Computed values

Within PET-OMat-S (machine-learned potential), Hf2Ti2VN5 in I4/mmm, No. 139 is found to have an average volume per atom of 10.5 Å3/atom.

Within DFT (PBEsol), Al4PAs3 in Pmm2 (-0.8% biaxial strain in the (001) plane) is found to have an average volume per atom of 22.1 Å3/atom.

Within DFT (PBE), delafossite CuTaN2 in R-3m (-1.6% biaxial strain in the (10-10) plane) is found to have an average volume per atom of 12.4 Å3/atom. In experiments on unstrained CuTaN2 (R-3m), the volume is 12.38 Å³/atom (293 K, diffraction).

Ti2CSi in R-3m, No. 166 was studied in MACE-MPA-0 (machine-learned potential), where its average volume per atom equals 13.1 Å3/atom.

Within PET-MAD-S 1.6 (machine-learned potential), HfSi2C3 in P6_3mc, No. 186 is found to have an average volume per atom of 12.1 Å3/atom.

Ta3V3C2N in P3 was studied in SevenNet-l3i5 (machine-learned potential), where its average volume per atom equals 12.4 Å3/atom.

Within DFT (r2SCAN), AlSbO4 in P3121 is found to have an average volume per atom of 15.3 Å3/atom.

Within SevenNet-l3i5 (machine-learned potential), BaZrPb2Se7 in Imma, No. 74 is found to have an average volume per atom of 32.0 Å3/atom.

Within MACE-MPA-0+D3(BJ) (machine-learned potential), Mo2Se3Te in P3m1, No. 156 (ε_biax = -2% in the (0001) plane) is found to have an average volume per atom of 20.8 Å3/atom.

Within DFT (PBEsol), Mo2N (dimolybdenum nitride) in I4_1/amd, No. 141 (ε_biax = -1% in the (001) plane) is found to have an average volume per atom of 11.7 Å3/atom. When unstrained Mo2N (I41/amd) is measured, the volume is 11.76 Å³/atom (diffraction).

LiCoMnF6 in P321 was studied in PBE+U, where its average volume per atom equals 11.3 Å3/atom.

Within MACE-MPA-0 (machine-learned potential), epsilon-FeSi-type nickel monosilicide (+1.2% uniaxial strain parallel to [111]) is found to have an average volume per atom of 11.2 Å3/atom. In the lab, unstrained NiSi (Pnma) shows a volume of 12.09 Å³/atom (diffraction).

TiFe in Pm-3m was studied in PET-OMat-S (machine-learned potential), where its average volume per atom equals 12.9 Å3/atom. Experimentally, it has a volume of 13.18 Å³/atom (diffraction).

TlGaSSe in R3m, No. 160 was studied in DFT (PBEsol), where its average volume per atom equals 22.1 Å3/atom.

alpha-quartz silica in P3_221, No. 154 was studied in DFT (PBEsol), where its average volume per atom equals 12.9 Å3/atom. When SiO2 (P3221) is measured, the volume is 12.58 Å³/atom (diffraction).

Au3TaS2Te2 in Cmm2 (-2.4% biaxial strain in the (010) plane) was studied in DFT (LDA), where its average volume per atom equals 25.6 Å3/atom.

Within DFT (PBE), HfGeSi2O8 in P1, No. 1 is found to have an average volume per atom of 10.3 Å3/atom.

Within DFT (LDA), Sr2HfNbO6 in P4/mmm is found to have an average volume per atom of 13.1 Å3/atom.

Within DFT (r2SCAN), Si5C4Ge in Imm2 (-0.75% biaxial strain in the (001) plane) is found to have an average volume per atom of 11.8 Å3/atom.

Within DFT (PBEsol), VCo3GeSi3 in R3, No. 146 is found to have an average volume per atom of 11.6 Å3/atom.

AgLiTcCl6 in R3, No. 146 was studied in rVV10, where its average volume per atom equals 22.1 Å3/atom.

Ba10InAl10Bi in Pmm2 (+1.6% biaxial strain in the (001) plane) was studied in DFT (PBEsol), where its average volume per atom equals 32.0 Å3/atom.

Ge4Si5C5 in Cm, No. 8 (-1.2% uniaxial strain parallel to [100]) was studied in GFN1-xTB (tight binding), where its average volume per atom equals 14.7 Å3/atom.

Within DFT (PBEsol), HfTi3Si4 in Pmmm is found to have an average volume per atom of 14.8 Å3/atom.